Simulation summary

Within GLLB-SC, Cd3STeSe [Pmm2] (1 + 1 superlattice) is found to have a calculated band gap of 1.21 eV. ScInGa2O6 [P-6m2] (2 + 2 superlattice) was studied in DFT-HSE06, where its calculated band gap equals 3.62 eV. Within DFT (LDA), trigonal ordered Mg₀.₅Zn₀.₅S [#156] is found to have a calculated band gap of 2.26 eV. As measured, MoSeS (P3m1) has a band gap of 1.96 eV (film, 1 layer, 13 K, scanning tunnelling spectroscopy). Within GW (G0W0 from PBE), monoclinic molybdenum sulfide selenide [#6] (1/1 SL) is found to have a calculated band gap of 1.01 eV. trigonal ordered LiBr₀.₅Cl₀.₅ [#164] (3/3 SL) was studied in revPBE+D3(BJ), where its calculated band gap equals 5.47 eV. Within HSE03, HfTiSi2O8 [Cmmm] (1 + 1 superlattice) is found to have a calculated band gap of 2.62 eV. Within HSE06@PBE, AlGaN2 [P3m1] (1 + 1 superlattice) is found to have a calculated band gap of 4.20 eV. A sheet of Bi₂Te₂S (180°-twisted bilayer, Te-on-S stacking) was studied in HSE06@PBE, where its calculated band gap equals 1.07 eV. tetragonal ordered Rb₂K₀.₅Na₀.₅AuO [#123] (1/1 SL) was studied in SCAN, where its calculated band gap equals 0.53 eV. tetragonal ordered Hf₀.₅Zr₀.₅O₂ [#119] (1/1 SL) was studied in GW (G0W0 from PBEsol), where its calculated band gap equals 5.91 eV. A sheet of silicon was studied in rev-vdW-DF2, where its calculated band gap equals 0.00 eV. cubic scandium aluminate [#221] was studied in DFT-PBEsol, where its calculated band gap equals 1.43 eV. Within HSEsol, a sheet of InGaSe2 (two layers, turned 180°, Se over In) is found to have a calculated band gap of 1.77 eV. triclinic ordered YTa₀.₅Nb₀.₅O₄ [#1] (2/2 SL) was studied in PBE0@PBE, where its calculated band gap equals 5.55 eV. YBiO2Cl2 [P4mm] (1 + 1 superlattice) was studied in DFT-PBEsol, where its calculated band gap equals 2.86 eV. trigonal VCrMo₂N₄ [#164] (2/2 SL) was studied in DFT (LDA) (remark: doubtful), where its calculated band gap equals 0.00 eV. Within PBE+D3(BJ), a sheet of gallium telluride (bilayer, 180° twist, Te above a hollow site) is found to have a calculated band gap of 0.86 eV. Within rev-vdW-DF2, a sheet of GeSb₂Se₄ (180°-twisted bilayer, Se-on-Ge stacking) is found to have a calculated band gap of 0.00 eV. Within DFT (LDA), a sheet of bismuth sulfide (parallel-stacked bilayer, S on top of Bi) is found to have a calculated band gap of 0.68 eV. Within PW91, TaVNb2As2P2 [Pmn21] (2 + 2 superlattice) is found to have a calculated band gap of 0.00 eV. rhombohedral K₂SeBr₃Cl₃ [#166] (2/2 SL) was studied in HSE06@PBE, where its calculated band gap equals 2.79 eV. Within GW (G0W0 from PBE), tetragonal ordered SrSe₀.₅S₀.₅ [#123] (1/1 SL) is found to have a calculated band gap of 3.76 eV. Within DFT-HSE06, a sheet of Zn2PBr (two layers, parallel, Br over Zn) is found to have a calculated band gap of 0.95 eV. tetragonal SnTiSe₄ [#82] was studied in HSEsol, where its calculated band gap equals 1.33 eV.